Simulation summary

GaAl4P4As [Cm], (010) surface, 3.9 Å film; GGA-PBE; conduction band minimum below the vacuum level: 3.7 eV
zinc-blende gallium phosphide [F-43m], (110) surface plane, 15.4 Å thin film; GGA-PBEsol; valence band maximum below the vacuum level: 5.3 eV [measured: ionisation energy = 5.95 eV ((110) face)]
hexagonal close-packed zinc, (10-10) surface plane, 6.8 Å thin film; GGA-PBEsol; calculated bandgap energy: 0.0 eV [measured: bulk Zn (P63/mmc): band gap = 0 eV (a metal, no gap)]
CaCdS2O8 [Amm2], (010) surface plane, 3.5 Å thin film; GGA-PBEsol; conduction band minimum below the vacuum level: 4.1 eV